DFT results

When gray antimony (Sb) ((0001) biaxial strain, ε = +2.25%) is calculated with PET-MAD-S 1.6 (machine-learned potential) (remark: without LO-TO splitting), the highest optical phonon frequency at Γ is 154 cm-1. As measured, Sb (R-3m) has a highest zone-centre phonon of 150 cm⁻¹ (at room temperature, by Raman spectroscopy, on crystalline antimony of 99.999% purity). We ran PET-OMat-S (machine-learned potential) on W₄Cr (#166) ((112̄0) biaxial strain, ε = -3%) and found that its volume per atom is 14.8 Å³/atom. When Fe₂SiP (#26) (ferromagnetic (001) planes stacked antiferromagnetically) is calculated with DFT (r2SCAN) (remark: doubtful: it includes the strain energy of another functional's geometry), the E − EFM (reference started ferromagnetic) is -11.93 meV per Fe atom. When In₂Al₃NP₄ (#8) is calculated with DFT (PBEsol), the lattice parameter along the a axis is 12.90 angstrom, the unit-cell parameter b is 3.788 angstrom, the length of lattice vector c is 9.455 angstrom, the density is 3.755 g/cc, the mean nearest-neighbour distance is 2.261 angstrom and the conventional-cell β is 120.9 deg. We ran DFT (PBE) on YTi₂Sn₂Sb (#99) (under an applied pressure of 2 GPa) and found that its volume per atom is 24.2 Å³/atom. When AlIn (#123) is calculated with DFT (r2SCAN), the volume per atom is 21.2 Å³/atom. We ran DFT (PBE) on InBiGe₂P₄ (#82) and found that its formation enthalpy is 0.14 eV/atom. We ran DFT (PBE) on Te3MoO12 (R-3) (-0.5% biaxial strain in the (0001) plane) and found that its volume per atom is 12.7 Å³/atom. We ran DFT (r2SCAN) on In₂AlP₂As (#156) (under an applied pressure of 1.5 GPa) and found that its volumetric change is -2.021 %. We ran PBE+D3 on a 2D sheet of SnS₂ (in-plane εxx = εyy = +1%) and found that its me* is 0.36 mₑ. We ran DFT (r2SCAN) on LiReSbBi (#139) and found that its density of states within about 0.2 eV of the Fermi energy is 0.476 states/eV per atom and its spin polarization near the Fermi level is 9.71 %. We ran SevenNet-l3i5 (machine-learned potential) on FeCoNi₂B₄ (#6) and found that its shear modulus (VRH average) is 84.51 GPa and its E_VRH is 229.0 GPa. When Co₂TiAl₄ (#8) (-1.5% [001] uniaxial strain) is calculated with DFT (r2SCAN), the d_max from Co to its first coordination shell is 3.136 angstrom and the average Poisson strain is 0.516 %. When Al₅GaN₄As₂ (#157) is calculated with SevenNet-0 (machine-learned potential), the volume per atom is 14.5 Å³/atom. When a 2D sheet of TiReS₂Se₂ is calculated with DFT (r2SCAN), the density of states within about 0.2 eV of the Fermi energy is 0.279 states/eV per atom. When NbVO₄ (#65) is calculated with DFT (r2SCAN), the lattice parameter along the a axis is 6.507 angstrom, the unit-cell parameter b is 6.603 angstrom, the length of lattice vector c is 3.081 angstrom, the density is 5.213 g/cc, the mean nearest-neighbour distance is 1.984 angstrom and the shortest Nb–neighbor distance in the first coordination shell is 1.961 angstrom.